Computed values

HfN5NiY3 [C2/m, No. 12] / DFT (r2SCAN) / atomic volume 13 Å3/atom
MoSe3 [P1] / r2SCAN+rVV10 / atomic volume 23 Å3/atom
iron(II,III) oxide [R-3m, No. 166] / DFT (r2SCAN) / atomic volume 10 Å3/atom [measured: Fe3O4 (Fd-3m): volume = 10.57 Å³/atom (diffraction)]
GdZrO4 [P-1] / DFT (r2SCAN) / atomic volume 13 Å3/atom
rocksalt lanthanum monoselenide / DFT (r2SCAN) / atomic volume 29 Å3/atom [measured: volume = 27.60 Å³/atom (diffraction)]
CaCuNiTe3 [Cmcm] / DFT (r2SCAN) / atomic volume 24 Å3/atom
AlMn2Pt [P4/mmm, No. 123] / DFT (r2SCAN) / atomic volume 14 Å3/atom
BeCd4O5 [P1, No. 1] / DFT (r2SCAN) / atomic volume 13 Å3/atom